r2SCAN+SOC run on Al2Ga4N4PSb [Cm, #8] finished: formation energy per atom = -0.41 eV per atom
DFT-LDA run on Al2GaNiRh2Ti3 [Amm2, #38] (remark: doubtful: it includes the strain energy of another functional's geometry) finished: formation energy per atom = -0.73 eV per atom
HSE run on Ag3AuSe2 [R-3m, #166] finished: formation energy per atom = -0.13 eV per atom [experiment: Ag3AuSe2 (I4132): formation enthalpy -77.17 kJ/mol (powder, 298.15 K, EMF of solid-state galvanic cells)]
GGA-PBEsol run on RhW2 [Fd-3m, #227] finished: formation energy per atom = 0.40 eV per atom
HSE run on HfO2 [Pa-3] finished: formation energy per atom = -3.49 eV per atom [experiment: HfO2 (phase not stated): formation enthalpy -1140 kJ/mol, or -3.93 eV/atom (293 K)]
DFT-LDA run on Ag2SSiTe2 [Cmc21, #36] finished: formation energy per atom = -0.08 eV per atom
r²SCAN run on CuGa2S3Br [Cm] finished: formation energy per atom = -0.81 eV per atom
HSE run on BiPSc2 [P63/mmc, #194] finished: formation energy per atom = -1.26 eV per atom